Computed values

- wurtzite GaSb (P63mc), (10-10) surface, 11.2 Å film: DFT (PBEsol) calculated smallest direct gap 0.631 eV; vs experiment: GaSb (P63mc): band gap 0.84 eV (nanostructure, monochromated valence EELS onset)
- Ta2CuAl(1 1 0) (Pmmm), 6.9 Å thick layer: DFT (PBEsol) density of states within about 0.2 eV of the Fermi level 0.895 states/eV per atom
- TiCrSi2 (Imm2): DFT (PBEsol) transverse speed of sound in a polycrystal 4.120 km/s, elastic Debye temperature 579.5 K
- PbCaZrTiO6 (I-4): DFT (PBEsol) (remark: doubtful) electron effective mass 0.95 electron masses
- β-PtI2(0 0 1), 6.7 Å thick layer: DFT (PBEsol) mean distance to the nearest neighbour 2.606 Å, distance between the film's outermost nuclei 7.087 Å, shortest distance between two atoms 2.577 Å
- ordered In0.25Ga0.75Te (P3m1), zinc substitutional on indium, substitution level 1/4: PBE+D3(BJ) density of states within about 0.4 eV of the Fermi level 0.111 states/eV per atom
- HfO2 (P-3m1), Se substituting for O, 1 in 18: PBE+D3(BJ) calculated widest gap near the Fermi level 3.344 eV, calculated gap between filled and empty levels 3.344 eV; vs experiment: undoped HfO2 (phase not stated): band gap 5.68 eV
- Hf2ZrMoPb2(0 0 1) (Immm), 15.1 Å thick layer: DFT (PBEsol) mean distance to the nearest neighbour 2.907 Å, distance between the film's outermost nuclei 12.67 Å, shortest distance between two atoms 2.809 Å
- Cd2HgSe3 (P3m1), neutral cadmium vacancy (site 2 of 2), 24-site supercell: PBE+D3(BJ) (remark: doubtful) net spin moment of the cell 0.262 μB, largest spin moment on one atom 0.036 μB
- InAl2Sb3 (P3m1), neutral antimony antisite on the indium site, 24-atom supercell, referenced to the pure elements: SevenNet-0 (machine-learned potential) formation energy 0.73 eV
- TiSi (Cmmm): r2SCAN meta-GGA density of states within about 0.2 eV of the Fermi level 0.535 states/eV per atom
- CsMgF3 (Pm-3m): DFT (PBEsol) volume 14.5 Å³ per atom
- TiCo2Be(1 1 0) (Fm-3m), 3.9 Å thick layer: r2SCAN meta-GGA (remark: doubtful: it includes the strain energy of another functional's geometry) surface energy 2.62 J/m²
- Sc2InAlN4 (Pmm2), cadmium substitutional on aluminum, substitution level 1/4: DFT (PBEsol) (remark: doubtful) net spin moment of the cell 0.349 μB, largest spin moment on one atom 0.052 μB
- NaHgAs (P4/nmm): DFT (PBEsol) density of states within about 0.4 eV of the Fermi level 0.168 states/eV per atom
- CaCdZnSb2(11-20) (P3m1), 4.5 Å thick layer: DFT (PBEsol) mean distance to the nearest neighbour 2.794 Å, distance between the film's outermost nuclei 3.004 Å, shortest distance between two atoms 2.659 Å
- LiAc4HgGe2 (R-3m), barium substitutional on actinium (8-fold site), dopant: Ba, 25%: r2SCAN meta-GGA lattice constant a 5.620 Å, lattice constant c 27.71 Å, mean distance from the doped site to its 8 nearest neighbours 3.454 Å, change in volume per atom 1.802 %
- In3PAs2(11-20) (P3m1), 8.5 Å thick layer: DFT (PBEsol) calculated band gap 0.97 eV; vs experiment: bulk In3PAs2 (alloy, F-43m): band gap 0.7 eV (0 K, transmission edge and photoluminescence)
- Cs4PdNiSb4(0 1 0) (C2/m), 11.3 Å thick layer: DFT (PBEsol) (remark: doubtful: the cells may differ in a second way, such as a distortion that only some of them made, so their differences needn't come from the stated change) surface energy 0.24 J/m²
- As2Se3 (P21/c), sheet, 2 layers: HSE06@PBE ionization energy 5.52 eV
- bcc Mo(0 0 1), 11.0 Å thick layer: RPBE density of states within about 0.2 eV of the Fermi level 0.950 states/eV per atom
- ordered Si0.5Ge2.5N4 (Pm): DFT-LDA calculated widest gap near the Fermi level 2.558 eV, calculated gap between filled and empty levels 2.558 eV
- beta-FeB(0 0 1), 8.0 Å thick layer: optB86b-vdW magnetic moment 0.85 μB per atom
- Y2Zn17 (R-3m): r2SCAN meta-GGA volume 15.5 Å³ per atom; vs experiment: volume 16.07 Å³/atom (diffraction)
- YScIn2N4 (Pmm2): DFT-LDA hole mass (harmonic mean over directions) 0.673 m_e
- Li4CuAg3S4 (I-42m): DFT (PBEsol) bulk modulus 65 GPa
- ordered Hf0.8Zr0.2N(0 1 0) (Immm), 6.8 Å thick layer: DFT (PBE) surface energy 1.44 J/m²
- ordered Si0.5Ge0.5 (I212121), antimony substitutional on silicon (site 2 of 2), substitution level 1/16: WC calculated widest gap near the Fermi level 0.386 eV, calculated gap between filled and empty levels 0.000 eV; vs experiment: Si0.5Ge0.5 (alloy, amorphous): optical gap 1.43 eV (film, hydrogenated a-Si,Ge:H, about 50 at.% Ge, magnetron sputtered, Tauc plot)
- Ga5AlN6 (P3m1), germanium substitutional on nitrogen (site 1 of 6), substitution level 1/24: DFT (PBEsol) lattice constant a 3.194 Å, lattice constant c 15.73 Å, mean distance from the doped site to its 4 nearest neighbours 2.239 Å, change in volume per atom 3.351 %
- cubic Gd2O3, chlorine substitutional on oxygen, substitution level 1/24: r²SCAN+D4 net spin moment of the cell 113 μB, largest spin moment on one atom 6.885 μB
- tetragonal ZrO2(1 0 0), 14.3 Å thick layer: DFT (PBEsol) (remark: doubtful: the cells may differ in a second way, such as a distortion that only some of them made, so their differences needn't come from the stated change) ionization energy 5.79 eV
- W2MoCrN4(0 1 0) (Cm), 4.2 Å thick layer: DFT (PBEsol) surface energy 2.47 J/m²